| Compound | Space group | Theory | Remark | Result | experiment |
|---|---|---|---|---|---|
| cubic GdN | Fm-3m | rev-vdW-DF2 | - | spin moment per Gd atom 6.86 μB | GdN (Fm-3m): ordered moment = 7 μB (film, 79.4 nm, for Gd, SQUID saturation magnetisation) |
| delafossite CuInO2 | R-3m | DFT (PBEsol) | - | a 3.308 angstrom; unit-cell parameter c 17.260 angstrom | a = 3.292, c = 17.388 Å (delafossite) |
| cubic FeAl₂O₄ | Fd-3m | rVV10 | in its own antiferromagnetic order | net magnetic moment μ 0.0 μB per atom | - |
| PbCuAsS3 | Pmn21 | revPBE | - | V/N 25 Å^3/atom | volume = 22.49 Å³/atom (diffraction) |
| calcite CaCO3 | R-3c | revPBE | - | bulk modulus B0 66 GPa | bulk modulus = 73.2 GPa (calcite) |
| MnGa4 | Im-3m | r2SCAN+rVV10 | - | longitudinal sound speed cl 5.34 km s⁻¹; shear wave velocity 3.27 km s⁻¹; Debye temperature 417 K | Debye temperature = 389 K (cubic PtHg4 type, calorimetric, relaxation calorimetry) |
| monoclinic Cs₂SnP₂Se₆ | P2₁/c | SCAN | - | calculated band gap 2.3 eV | band gap = 2.06 eV (monoclinic) |
| tetragonal LaCuOTe | P4/nmm | HSE06, corrected for spin-orbit coupling | - | calculated Eg^dir 2.06 eV | band gap = 2.31 eV (298 K, bulk sample) |
| BiCu3S3 | P212121 | PBE+D3 | it relaxed far from the starting structure | calculated Eg^dir 0.78 eV | BiCu3S3 (P212121): smallest direct gap = 1.18 eV (film, 80 K, optical absorption onset) |
| orthorhombic FeOCl | Pmmn | BEEF-vdW | - | shear modulus (isotropic average) 20.3 GPa; E (polycrystalline average) 51.2 GPa; orientation-averaged Poisson's ratio 0.261; elastic constant C11 117 GPa; elastic constant C12 51.8 GPa; elastic constant C13 11.7 GPa | - |
| orthorhombic Tb₄GaSbS₉ | Aea2 | DFT (PBEsol) | - | V/N 21 Å^3/atom | volume = 21.94 Å³/atom (293 K, diffraction) |
| L21 Cu₂MnIn | - | DFT (r2SCAN) | - | E_f -0.1 eV atom⁻¹ | - |
| σ-Ta₂Al | P4₂/mnm | revPBE+D3 | - | V/N 16 Å^3/atom | - |
| K2WO4 | C2/m | r2SCAN0 | - | V/N 18 Å^3/atom | volume = 18.36 Å³/atom (diffraction) |
| rhombohedral Zn₂GeO₄ | R-3 | LAK | - | E_f -1.8 eV atom⁻¹ | - |
| cubic CoO | Fm-3m | PBE+U | of the electrons alone, at long wavelengths | index of refraction 2.49; birefringence Δn 0.0128 | refractive index = 2.33 (B1, at 589 nm) |